First-principles data

When Cu2HgSnTe4 (C2, #5) is calculated with r2SCAN, the V/N is 30 A^3/atom. We ran PBEsol on HfW2CrN2 (P4mm) and found that its heat of formation is -0.7 eV atom⁻¹. We ran OFR2 on Ge3Pb4C5 (P3m1, #156) and found that its N(E) within ~0.4 eV of E_F is 0.312 states/eV per atom. When LiFeBr2I2 (C2) (+0.75% biaxial strain in the (001) plane) is calculated with vdW-DF2, the orientationally averaged effective hole mass (harmonic average) is 2.538 m0 and the largest atomic spin magnetic moment is 3.535 μB. We ran HSE06 on Zr4HfAlN6 (C2/m, #12) (+0.5% equibiaxial strain in (001)) and found that its calculated energy gap is 0.0 eV. When MnS2 (manganese disulphide) (P-3m1, #164) is calculated with MVS, the calculated energy gap is 0.0 eV. In the lab, MnS2 (Pa-3) shows a band gap of 2.0 eV (approximate value quoted from Zhou et al.). We ran PBEsol on Lu4FeCd3 (P4/mmm) and found that its N(E) within ~0.2 eV of E_F is 0.679 states/eV per atom, its G_Hill is 34.12 GPa, its aggregate Young's modulus Y (VRH) is 88.95 GPa, its elastic constant C11 is 120.3 GPa, its elastic constant C12 is 41.56 GPa and its elastic constant C13 is 65.80 GPa. When L10 CoPt (P4/mmm) (+3% biaxial strain in the (001) plane) is calculated with MACE-MPA-0 (machine-learned potential), the E_strained − E_unstrained is 20.02 meV/atom and the mean in-plane stress σ_∥ (positive = tensile) is 7.483 GPa. We ran r2SCAN on ordered Y2Hf0.5Zr1.5O7 (R-3m, #166) (+3% (0001) biaxial strain, out-of-plane dimension fixed) and found that its mean nearest-neighbour distance is 2.156 angstrom, its shortest bond length from O to its first coordination sphere is 2.082 angstrom and its longest O–X distance (X = first-shell neighbor) is 2.323 angstrom. We ran LDA on ZnIn2GeO6 (R3) and found that its heat of formation is -2.0 eV atom⁻¹. When C7H3F2P (P21/m) is calculated with rVV10, the calculated minimum direct band gap is 2.658 eV. When ordered CdS0.5Te0.5 (R3m, #160) (ordered R3m structure with 12% unlike-atom pairs) is calculated with PBEsol, the V/N is 29 A^3/atom. We ran LDA on La4BiSbSe2 (P2/m, #10) (remark: doubtful: it includes the strain energy of another functional's geometry) and found that its heat of formation is -1.6 eV atom⁻¹. When M-carbon (C) is calculated with r2SCAN, the wavenumber of the lowest-lying optical phonon at the Brillouin zone centre (negative if imaginary) is 486.3 cm-1. When C6H13ClN2 (Cmc21) (at 1 GPa) is calculated with rVV10 (remark: doubtful: two programs disagree under rVV10), the orientationally averaged effective hole mass (harmonic average) is 5.717 m0. We ran HSE06 on ordered MgSb0.5As1.5 (Cmc21, #36) and found that its effective mass of electrons is 0.37 m0. When C4H10Se (P21, #4) is calculated with rVV10, the lattice parameter along the a axis is 5.252 angstrom, the b-axis length is 4.974 angstrom, the length of lattice vector c is 10.69 angstrom, the ρ is 1.641 g/cm^3, the mean nearest-neighbour distance is 1.152 angstrom and the interaxial angle β in the conventional cell is 96.58 degrees. We ran r²SCAN+rVV10 on Sr2CoGe (R3m) (+1% uniaxial strain along [0001]) and found that its V/N is 31 A^3/atom. We ran RPA@r²SCAN on NbMo4 (C2/m, #12) and found that its heat of formation is -0.1 eV atom⁻¹. When Ni2VSi (Pmc21) is calculated with PBEsol, the V/N is 11 A^3/atom. When VRuCo2 (P4/mmm) is calculated with r2SCAN (remark: without LO-TO splitting), the maximum zone-center phonon frequency (no LO-TO splitting) is 248 cm-1. We ran EAM (force field) on Ag4Ni5 (I4/mmm, #139) and found that its V/N is 14 A^3/atom. We ran rev-vdW-DF2 on VSe2 (vanadium(IV) selenide) (P-3m1, #164) (NM calculation) and found that its N(E) within ~0.4 eV of E_F is 0.685 states/eV per atom and its energy relative to the ferromagnetically initialized configuration is 0.76 meV per V atom. We ran PBEsol on Fe5CoNi (Cm) and found that its V/N is 11 A^3/atom. When Zr2PtNiSi4 (Pm, #6) (+3% (100) biaxial strain, out-of-plane dimension fixed) is calculated with PBEsol, the N(E) within ~0.2 eV of E_F is 0.555 states/eV per atom, the E_strained − E_unstrained is 26.80 meV/atom and the mean in-plane stress σ_∥ (positive = tensile) is 8.642 GPa. When PdCo3GeSi3 (R3) (at 20 GPa) is calculated with PBEsol, the V/N is 11 A^3/atom. When ScCu3P2 (P-3m1, #164) (in the unit cell of YCu3P2) is calculated with r2SCAN, the N(E) within ~0.2 eV of E_F is 0.083 states/eV per atom, the G_Hill is 19.24 GPa, the aggregate Young's modulus Y (VRH) is 53.86 GPa, the elastic constant C11 is 179.8 GPa, the elastic constant C12 is 89.26 GPa and the elastic constant C13 is 56.20 GPa. When CsAuMnTe2 (Cmme) (spins up-up-down) is calculated with SOGGA11, the calculated energy gap is 0.8 eV. We ran r²SCAN-L on Cs2TcF6 (P-3m1, #164) (remark: doubtful: the average over energy may be far from the value at the Fermi level itself, and can even change the other way) and found that its N(E) within ~0.2 eV of E_F is 1.829 states/eV per atom. We ran LDA on Sc4RuPd2Zn (R-3m, #166) (remark: doubtful: it includes the strain energy of another functional's geometry) and found that its heat of formation is -0.7 eV atom⁻¹. We ran vdW-DF-cx on Al2TaC2 (C2/m, #12) (ordered, space group Immm) (remark: doubtful: it includes the strain energy of another functional's geometry) and found that its energy relative to the C2/c ordering is 54.98 meV/atom. When C6H14P4O4Te2 (P-1, #2) (+2.4% equibiaxial strain in (001)) is calculated with r²SCAN+D3(BJ), the effective mass of electrons is 0.96 m0.